DFT results

At the DFT-PBE level, a sheet of WMoTe4 shows an ionization potential of 4.78 eV.
At the mBJ level, a neutral Li interstitial in α-cristobalite-like CO2 (P41212) (24-atom cell) shows a net spin magnetisation per cell of 1 μB and a maximum local spin moment of 0.346 μB.
At the PET-OMat-S+D3(BJ) (machine-learned potential) level, a neutral vacant tungsten site (Vac_W) in 2H-tungsten diselenide (P6₃/mmc, hexagonal) (24-site supercell, μ_Se at the Se-rich limit) shows an E_f of 2.74 eV.
According to DFT-PBEsol, the (11-20) surface of LiNbO3-type ZnGeO3 (R3c) (10.1 Å film) has a calculated lowest direct band-gap energy E_dir of 1.159 eV.
According to DFT-PBE, the (100) face of tetragonal Ga₂Al₃PAs₄ (I4̄m2, tetragonal) (8.0 Å thick film) has an electron affinity (EA) of 4.03 eV.
According to DFT-PBEsol, GaPO4 (I-4) has a volume of 15.0 Å3/atom. Measurements on GaPO4 (P3121) find a volume of 12.74 Å³/atom (293 K, diffraction).
According to MACE-MPA-0+D3(BJ) (machine-learned potential), a two-dimensional crystal of orthorhombic ZrTiN₂I₂ (Pmm2, orthorhombic) (2 layers thick) has an energy of cleavage of 0.31 J/m2.
At the DFT-PBEsol level, a gallium atom occupying a silicon lattice site (Ga_Si) (next to 3 Hf and 6 Rh) in trigonal Hf₃Rh₃Si₂Ge (P3, trigonal) (1 in every 6 substituted) shows a ΔE_sub of 0.73 eV.
According to DFT (LDA), the (112̄0) face of trigonal TiMo₃C₂N₂ (P3̄m1, trigonal) (4.3 Å thick film) has a surface energy of 3.52 J/m2.
According to PBE+D3(BJ), a sheet of Ga2TeSe (P-3m1) (1 layer) has an energy of cleavage of 0.32 J/m2.
According to DFT-PBEsol, hexagonal barium chloride has a calculated lowest direct band-gap energy E_dir of 4.396 eV.
According to DFT-PBEsol, tetragonal Cd₂TeS (P4̄m2, tetragonal) has an electron band mass of 0.05 m_0.
According to r2SCAN+rVV10, a tellurium atom occupying an iodine lattice site (Te_I) in orthorhombic thallium(I) iodide (1 in every 12 substituted) (remark: doubtful) has an a-axis length of 4.488 Å, a unit-cell edge length c of 5.213 Å, an average of the 7 shortest interatomic distances from the doping site of 3.392 Å and a per-atom volume change ΔV/V_0 of -1.341 %.
According to DFT-PBEsol, cubic CsRb₃F₄ (Pm3̄m, cubic) has a bulk modulus B of 28 GPa.
At the HSE06@PBE level, beta-silicon nitride shows a calculated band gap of 5.78 eV. Experiment gives Si3N4 (amorphous) a band gap of 5.0 eV (298 K).
At the DFT-r2SCAN level, a neutral Al vacancy (next to 1 N) in Ga4Al2N5P (P3m1) (36-atom cell) shows a largest displacement magnitude among host-lattice atoms of 0.656 Å.